Calculated properties

MS-B86bl predicts that LaIrBiO6 (P-31c) (on the lattice of LaIrSbO6) has an average DOS within approximately ±0.4 eV of the Fermi level of 0.392 states/eV per atom, a spin polarisation in the vicinity of the Fermi level of -46.00 % and a maximum spin magnetic moment on a single atom of 0.644 μ_B. TASK predicts that MnCo$_2$Al$_2$Ga$_2$ (P$\bar{4}$m2, tetragonal) has an average DOS within approximately ±0.4 eV of the Fermi level of 0.483 states/eV per atom, a spin polarisation in the vicinity of the Fermi level of 7.76 % and a maximum spin magnetic moment on a single atom of 3.380 μ_B. HSE12 predicts that V$_3$Mo$_3$Sn$_2$ (R$\bar{3}$, rhombohedral) has an average DOS within approximately ±0.4 eV of the Fermi level of 0.348 states/eV per atom. DFT-r2SCAN gives MnFeNi$_6$ (P4/mmm, tetragonal) (under 8 GPa) an average DOS within approximately ±0.4 eV of the Fermi level of 0.530 states/eV per atom, a spin polarisation in the vicinity of the Fermi level of -40.48 % and a maximum spin magnetic moment on a single atom of 3.515 μ_B. DFT (LDA) predicts that In$_5$AlP$_3$Sb$_3$ (Amm2, orthorhombic) ([010] axis strained uniaxially by +0.8%) has an average DOS within approximately ±0.4 eV of the Fermi level of 0.384 states/eV per atom. MGGAC gives CaCu$_2$O$_3$ (Pmmn, orthorhombic) ((001) biaxial strain, ε$_∥$ = +1%, ε$_⊥$ = 0) an average DOS within approximately ±0.4 eV of the Fermi level of 0.288 states/eV per atom. DFT-r2SCAN gives LiZrNiIn (P4/nmm) an average DOS within approximately ±0.4 eV of the Fermi level of 0.482 states/eV per atom and a total-energy difference E − E(ordered F$\bar{4}$3m) of 217.7 meV per atom. DFT-r2SCAN gives HfTaMn$_2$ (Fm$\bar{3}$m, cubic) an average DOS within approximately ±0.4 eV of the Fermi level of 0.731 states/eV per atom, a spin polarisation in the vicinity of the Fermi level of -44.89 % and a maximum spin magnetic moment on a single atom of 0.480 μ_B. v2-sregTM predicts that Ca$_4$Au$_2$O (P2$_1$/m, monoclinic) has an average DOS within approximately ±0.4 eV of the Fermi level of 0.454 states/eV per atom. DFT-HSE06 gives TiNb3Pd12 (P-3m1) an average DOS within approximately ±0.4 eV of the Fermi level of 0.598 states/eV per atom. DFT-r2SCAN predicts that Cr2GaN (R3m) (spins ferromagnetic) has an average DOS within approximately ±0.4 eV of the Fermi level of 0.437 states/eV per atom, a spin polarisation in the vicinity of the Fermi level of 7.49 % and a maximum spin magnetic moment on a single atom of 2.559 μ_B. As measured, Cr2GaN (P63/mmc) has an ordered moment of 1.56 μB (for Cr, 6 K, neutron powder diffraction). rev-vdW-DF2 predicts that Ta$_2$VSnSe$_8$ (P3m1, trigonal) has an average DOS within approximately ±0.4 eV of the Fermi level of 0.521 states/eV per atom, a spin polarisation in the vicinity of the Fermi level of 27.69 % and a maximum spin magnetic moment on a single atom of 1.229 μ_B. HSE03+SOC gives Au$_2$CuPd$_7$Sn$_2$ (Cm, monoclinic) an average DOS within approximately ±0.4 eV of the Fermi level of 0.332 states/eV per atom. DFT-PBEsol gives Y$_4$Co$_2$Sn$_5$ (C2/m, monoclinic) an average DOS within approximately ±0.4 eV of the Fermi level of 0.662 states/eV per atom. DFT-r2SCAN gives Ti$_2$PtSiGe (I4/m, tetragonal) an average DOS within approximately ±0.4 eV of the Fermi level of 0.607 states/eV per atom and a total-energy difference E − E(ordered Pmc21) of 9.506 meV per atom. rev-vdW-DF2 predicts that Ge$_5$Si$_2$C$_7$ (R3m, rhombohedral) has an average DOS within approximately ±0.4 eV of the Fermi level of 0.177 states/eV per atom.